| formula | symmetry | theory | cell volume per atom [Å³/atom] | experiment |
|---|---|---|---|---|
| cobalt | Fm-3m, cubic | PBEsol | 10.4 | volume = 11.17 Å³/atom (diffraction) |
| FeNi2Pt | Pmmm, orthorhombic | EAM (force field) | 11.5 | - |
| Co6Ru | C2/m, monoclinic | PBEsol | 10.7 | - |
| Cd2GeO6Si | R-3, rhombohedral | PBE | 10.3 | - |
| Si3Sn | P3m1, trigonal | PBE+SOC | 24.0 | - |
| BaO9Sr2Ti2Zr | P-3m1, trigonal | rigid-ion Morse (force field) | 13.0 | - |
| GeO4Sn | Cmmm, orthorhombic | PET-OMat-S (machine-learned potential) | 11.2 | - |
| AlAs6Ga4In | P3m1, trigonal | PET-MAD-S 1.6+D3(BJ) (machine-learned potential) | 23.4 | - |
| Ag2P2TeS5 | Cm | PET-OMat-S (machine-learned potential) | 24.6 | - |
| Si3Ti3VW | P6322, hexagonal | optB88-vdW | 14.9 | - |
| CuAu-ordered AlGaN2 | - | PBE | 11.2 | - |
| GeO8SiSn2 | P-1, triclinic | PBEsol+D3 | 10.4 | - |
| Al3Ga2InP6 | Cm, monoclinic | PET-MAD-S 1.6 (machine-learned potential) | 21.2 | - |
| B2ScV | Pmn21, orthorhombic | PBEsol | 10.7 | - |
| lead metagermanate | C2/m, monoclinic | PBEsol | 13.8 | PbGeO3 (R-3): volume = 17.08 Å³/atom (293 K, diffraction) |
| K3NaS2O8 | P-3m1 | PBEsol | 14.5 | volume = 14.59 Å³/atom (diffraction) |
| Al4AsP2Sb | Cm, monoclinic | PET-OMAD-S (machine-learned potential) | 23.0 | - |
| Ba2HfO6Zr | P4/mmm, tetragonal | PBEsol | 14.4 | - |
| Al6As2P3Sb | C2, monoclinic | SevenNet-0 (machine-learned potential) | 22.8 | - |
| hcp zinc | P63/mmc, hexagonal | RPBE | 15.8 | volume = 15.21 Å³/atom (diffraction) |
| lithium tantalate | Cmcm, orthorhombic | PET-OMat-S+D3(BJ) (machine-learned potential) | 13.9 | LiTaO3 (R3c): volume = 10.56 Å³/atom (diffraction) |
| C5Ge5Si2 | Pm, monoclinic | PET-OMat-S (machine-learned potential) | 13.4 | - |
| SSeZn2 | P-4m2, tetragonal | Stillinger-Weber (force field) | 21.5 | - |
| Mn3S2Se | Immm, orthorhombic | LDA | 14.7 | - |
| Br4Cd3F2 | I4/mmm, tetragonal | r²SCAN | 30.1 | - |
| AlB3N4 | Pm, monoclinic | PBEsol | 7.5 | - |
| BiScTe3 | Cm, monoclinic | LDA | 30.5 | - |
| As2S8TiZn | C2, monoclinic | rev-vdW-DF2 | 22.3 | - |
| Cd2HgSSe2 | Imm2, orthorhombic | Stillinger-Weber (force field) | 26.8 | - |
| wurtzite magnesium telluride | - | PET-OMAD-S (machine-learned potential) | 33.3 | volume = 32.42 Å³/atom (diffraction) |
| PbS2Sn | P4/mmm, tetragonal | PBEsol | 24.6 | - |
| CdGe2Li2Si | R3m, rhombohedral | PBE | 19.3 | - |